{"compound": "MoVPt2Se8", "space_group": "P2/m, No. 10", "method": "GAM", "net magnetic moment μ [μB/atom]": 0.26}
{"compound": "CuCr2Te4", "space_group": "Fd-3m", "system": "spins up-up-down-down", "method": "HSE", "net magnetic moment μ [μB/atom]": 0.00, "experimental value": "CuCr2Te4 (Fd-3m): net moment 0.714 μB/atom (roughly)"}